Task: estimate the LDA result for neutral antisite zinc on the palladium sublattice (Zn_Pd) (site 2 of 2) in Pd-Zn-Hg compound Pd₆ZnHg (P6̄m2) (24-atom simulation cell) (remark: doubtful).
Answer: density of states within about 0.4 eV of the Fermi level 0.705 states/eV per atom

Task: estimate the PBEsol result for VPtSi (F-43m).
Answer: density of states within about 0.4 eV of the Fermi level 0.815 states/eV per atom, spin polarisation near the Fermi level 82.88 % and largest spin moment on one atom 1.004 μB

Q: What does PBE give for α-tin (Fd3̄m)?
A: The density of states within about 0.4 eV of the Fermi level is 0.100 states/eV per atom.

Q: What does LDA give for Si₇C₃Ge₄ (R3m)?
A: The density of states within about 0.4 eV of the Fermi level is 0.123 states/eV per atom.

Q: What does r²SCAN give for tin-site bismuth (Bi_Sn) (next to 4 Ge) in Sn₂PbSiGe₄ (Pm) (12.5% Bi-doped)?
A: The density of states within about 0.4 eV of the Fermi level is 0.195 states/eV per atom.

Q: What does PBE give for a (112̄0) slab of nickeline (nickel arsenide) (slab thickness = 7.3 Å)?
A: The density of states within about 0.4 eV of the Fermi level is 0.636 states/eV per atom.

Task: estimate the r²SCAN result for the neutral manganese vacancy (V_Mn) in Mn-Co-Ni compound MnCoNi₆ (P4/mmm) (32-atom simulation cell).
Answer: density of states within about 0.4 eV of the Fermi level 0.799 states/eV per atom, spin polarisation near the Fermi level -62.16 %, net spin moment of the cell 36.2 μB and largest spin moment on one atom 3.660 μB

Q: What does PBEsol give for nitrogen-site sulfur (S_N) (site 2 of 2) in delta-molybdenum mononitride (P6₃mc) (1 out of 16)?
A: The density of states within about 0.4 eV of the Fermi level is 0.428 states/eV per atom.

Task: estimate the PBEsol result for hafnium molybdenum tungsten nitride (Hf₃MoW₂N₆) (P3).
Answer: density of states within about 0.4 eV of the Fermi level 0.177 states/eV per atom

Experimentally, Ni (Fm-3m) has an ordered moment of 0.6 μB (for Ni, reduced to saturation at 0 K).
Task: estimate the PBEsol result for nickel.
Answer: density of states within about 0.4 eV of the Fermi level 1.477 states/eV per atom, spin polarisation near the Fermi level -71.06 % and largest spin moment on one atom 0.708 μB

Task: estimate the PBE result for LiPt2Sn (P63/mmc).
Answer: density of states within about 0.4 eV of the Fermi level 0.442 states/eV per atom

Q: What does LDA give for titanium-site silver (Ag_Ti) in hafnium titanium carbide (HfTiC₂) (R3̄m) (1 out of 7)?
A: The density of states within about 0.4 eV of the Fermi level is 0.221 states/eV per atom.

Task: estimate the LDA result for NiAs-type SnCu.
Answer: density of states within about 0.4 eV of the Fermi level 0.299 states/eV per atom

Q: What does optB88-vdW give for the neutral nitrogen vacancy (V_N) (next to 6 Ti) in Hf₂Ti₃CN₄ (R3̄m) (40-atom simulation cell)?
A: The density of states within about 0.4 eV of the Fermi level is 0.370 states/eV per atom.

Task: estimate the LDA result for Hf₂SSeTe₂ (Cm).
Answer: density of states within about 0.4 eV of the Fermi level 0.192 states/eV per atom

Q: What does PBE give for Au substituting for Hg in LiMgPdHg (F-43m) (1 in 8)?
A: The density of states within about 0.4 eV of the Fermi level is 0.342 states/eV per atom.

Task: estimate the PBEsol result for Mo substituting for Ti in HfTi2N3 (P-3m1) (25% Mo).
Answer: density of states within about 0.4 eV of the Fermi level 0.437 states/eV per atom

Q: What does PBE give for silicon-site gallium (Ga_Si) (site 4 of 5) in cobalt nickel silicide (Co₄NiSi₁₀) (C2/m) (1 out of 30)?
A: The density of states within about 0.4 eV of the Fermi level is 0.311 states/eV per atom.

Task: estimate the SCAN result for the neutral aluminum vacancy (V_Al) (site 5 of 5) in W-Mo-Al compound WMoAl₁₀ (P312) (36-atom simulation cell).
Answer: density of states within about 0.4 eV of the Fermi level 0.264 states/eV per atom

Q: What does PBEsol give for N substituting for C (site 2 of 2) in W2C (P-31m) (1 in 9)?
A: The density of states within about 0.4 eV of the Fermi level is 0.559 states/eV per atom.

Task: estimate the PBE result for Ga substituting for Si in tetragonal WSi2 (I4/mmm) (5.56% Ga) (remark: doubtful).
Answer: density of states within about 0.4 eV of the Fermi level 0.169 states/eV per atom

Q: What does PBE give for niobium-site hafnium (Hf_Nb) (site 1 of 2) in tantalum niobium silicide (TaNbSi₄) (P2) (1 out of 6)?
A: The density of states within about 0.4 eV of the Fermi level is 0.298 states/eV per atom.

Q: What does PBEsol give for lanthanum bismuth iron oxide (LaBiFe₂O₆) (R3)?
A: The density of states within about 0.4 eV of the Fermi level is 0.447 states/eV per atom, the spin polarisation near the Fermi level is -87.75 % and the largest spin moment on one atom is 3.446 μB.

Task: estimate the PBEsol result for nickel-site magnesium (Mg_Ni) (6-fold site) in trinickel tetrasulfide (I4₁/amd) (1 out of 12).
Answer: density of states within about 0.4 eV of the Fermi level 0.583 states/eV per atom